DFT results

r²SCAN gives the V-Fe-Bi compound VFeBi in F$\bar{4}$3m a polycrystalline longitudinal elastic wave velocity v$_l$ of 4.402 km/s, a v$_t$ (polycrystal) of 1.830 km/s and a θ$_D$ from the mean sound velocity of 239.5 K.
GGA-PBEsol gives a neutral Ir vacancy in RuIr$_2$Si$_6$ (ruthenium iridium silicide) in P$\bar{3}$m1 (36-atom supercell, referenced to the pure elements) a formation energy of 2.47 eV.
GGA-PBE predicts that the neutral O interstitial in HfN (hafnium nitride) in P6$_3$/mmc (-3% biaxial strain in the (0001) plane, 36-atom supercell) has a maximum host-atom displacement of 0.261 Å.
PET-OMat-S (machine-learned potential) gives YInZn$_2$Si$_2$N$_6$ in P1 an E$_{form}$ of -0.79 eV/atom.
HSE06@PBE predicts that the (010) facet of InGaS$_3$ (indium gallium sulfide) in Cm (3.8 Å thick film) has an E$_{vac}$ − E$_{VBM}$ of 6.93 eV.
PET-OMat-S (machine-learned potential) gives TaNbN (tantalum niobium nitride) in P4/nmm a softest optical mode frequency at q = 0 (negative if unstable) of 87.87 1/cm.
GGA-PBE predicts that the (100) facet of Cd$_2$ZnSe$_3$ (cadmium zinc selenide) in I$\bar{4}$m2 (8.5 Å thick film) has a mean nearest-neighbour distance of 2.537 Å, a slab thickness between the outermost nuclei of 6.909 Å and a shortest interatomic distance of 2.433 Å.
DFT-LDA predicts that a free-standing 2D crystal of SnSi$_3$H (F substitution at the outermost H sites) has a computed band-gap energy of 0.75 eV.
DFT-LDA predicts that the (11$\bar{2}$0) facet of ZnSiN$_2$ in P3m1 (7.7 Å thick film) has an electron affinity (EA) of 4.47 eV.
BLYP gives a neutral Pb vacancy in PbSi$_2$C$_3$ in P6$_3$mc (36-atom simulation cell) (remark: doubtful: the moment doesn't fit the electron count, so bands are partly filled on this k-mesh) a total spin magnetic moment of the cell of 0.890 μ_B and a max. atomic spin moment m$_s$ of 0.667 μ_B.
r²SCAN+D3(BJ) predicts that ordered MoS$_{1.5}$Se$_{0.5}$ in Pm has a lattice constant a of 5.545 Å, a b-axis lattice constant of 3.204 Å, a lattice parameter c of 6.501 Å, a crystallographic density D$_x$ of 5.502 g/cm³, a mean nearest-neighbour distance of 2.420 Å and an angle β between the conventional lattice vectors a and c of 106.4 degrees.
r²SCAN gives the (010) facet of HfWO$_4$ (hafnium tungsten oxide) in Cmmm (14.0 Å thick film) an E$_{vac}$ − E$_F$ of 3.43 eV.
When Cd (phase not stated) is measured, the mean surface energy is 0.67 J/m² (573 K). GGA-PBE predicts that the (0001) surface of hcp Cd in P63/mmc (15.9 Å film) has a surface formation energy of 0.23 J/m².
In the lab, RuSi (phase not stated) shows a formation enthalpy of -67 kJ/mol (298 K). PET-MAD-S 1.6 (machine-learned potential) predicts that FeSi-type RuSi in P213 has an E$_{form}$ of -0.66 eV/atom.
AM05 gives an Ag-on-Ni substitution (next to 4 Ni, 3 Pt and 3 Si) in IrPt$_2$Ni$_5$Si$_4$ (iridium platinum nickel silicide) in P3m1 (20% Ag-doped) a N(E) within ~0.4 eV of E$_F$ of 0.396 states/eV per atom.
Experimentally, Ti2O3 (R-3c) has a volume of 10.44 Å³/atom (diffraction). MACE-MPA-0 (machine-learned potential) predicts that corundum-type Ti2O3 in R-3c has a cell volume per atom of 10.6 Å3/atom.
PBE0 predicts that a free-standing 2D crystal of NbMoReS$_6$ (niobium molybdenum rhenium sulfide) in Cm (3 monolayers) has a computed band-gap energy of 1.77 eV.
GGA-PBE predicts that CsTl$_3$Pb$_4$Br$_{12}$ (cesium thallium lead bromide) in Pm has an average distance from Cs to its 9 nearest neighbors of 3.853 Å and an average distance from Tl to its 9 nearest neighbors of 3.737 Å.
PET-OMat-S (machine-learned potential) gives a Te-on-Cl substitution in TaAsCl in P$\bar{6}$m2 (1/8 substitution) (remark: doubtful: it includes the strain energy of another functional's geometry) an energy of substitution of 1.08 eV.
r²SCAN predicts that LaSiGeNbO$_8$ in I$\bar{4}$m2 has a stiffness matrix element C44 of 30.13 GPa, a ΔE$_{mix}$ vs. I$\bar{4}$m2 LaSi$_2$NbO$_8$ and I$\bar{4}$m2 LaGe$_2$NbO$_8$ of 13.98 meV/atom, an isotropic Poisson ratio (VRH) of 0.363, a polycrystalline longitudinal elastic wave velocity v$_l$ of 6.873 km/s, a v$_t$ (polycrystal) of 3.184 km/s and a θ$_D$ from the mean sound velocity of 461.6 K.
SevenNet-0+D3(BJ) (machine-learned potential) predicts that an As-on-S substitution (site 3 of 3) in Hf$_2$ZrS$_3$Se$_3$ in P3m1 (1/12 substitution) has an energy of substitution of 2.30 eV.
GGA-PBEsol predicts that BeZnSTe in Cm has a directionally averaged hole effective mass (harmonic mean) of 0.311 m_0, a VRH shear modulus G of 37.17 GPa, an E$_{Hill}$ of 94.33 GPa, an isotropic Poisson ratio (VRH) of 0.269 and a polycrystalline longitudinal elastic wave velocity v$_l$ of 4.959 km/s.
GGA-PBEsol gives a neutral In vacancy (site 1 of 2) in bixbyite In$_2$O$_3$ (40-atom simulation cell) a total spin magnetic moment of the cell of 2.999 μ_B and a max. atomic spin moment m$_s$ of 0.254 μ_B.
GGA-PBE predicts that Mn substituting for Ru in TaRuSb in F-43m (1 in 8) (remark: doubtful: the moment doesn't fit the electron count, so bands are partly filled on this k-mesh) has a total spin magnetic moment of the cell of 0.646 μ_B and a max. atomic spin moment m$_s$ of 0.528 μ_B.
PET-OMat-S+D3(BJ) (machine-learned potential) predicts that In2ScGaAl2N6 in Cm has a cell volume per atom of 12.9 Å3/atom.
LAK predicts that a free-standing 2D crystal of AlIn$_5$Se$_6$ (aluminum indium selenide) has a computed band-gap energy of 2.28 eV.
GGA-PBE predicts that Cs4PBr in R-3m has an E$_{form}$ of -0.73 eV/atom.
GGA-PBEsol predicts that a free-standing 2D crystal of PbGeS$_3$ has an electron affinity (EA) of 3.69 eV.
As measured, Mg2GeO4 (olivine, Pnma) has a density of 4.04 g/cm³. GGA-PBEsol predicts that Mg$_2$GeO$_4$ in I$\bar{4}$2d has a lattice constant a of 7.106 Å, a lattice parameter c of 6.697 Å, a crystallographic density D$_x$ of 3.638 g/cm³, a mean nearest-neighbour distance of 1.825 Å and an average distance from Ge to its 4 nearest neighbors of 1.767 Å.
optB88-vdW gives the (110) facet of MgIr$_2$Si (magnesium iridium silicide) in Fm$\bar{3}$m (6.3 Å thick film) a N(E) within ~0.2 eV of E$_F$ of 0.533 states/eV per atom.
Experiment gives Cs2SnI6 (Fm-3m) an ionisation energy of 5.94 eV (powder, 300 K, UPS). PBE0@PBE gives the (111) facet of vacancy-ordered double perovskite Cs$_2$SnI$_6$ (20.9 Å thick film) an E$_{vac}$ − E$_{VBM}$ of 6.79 eV.
GGA-PBEsol gives SnCdSeTe in R3m an E$_{form}$ of -0.35 eV/atom.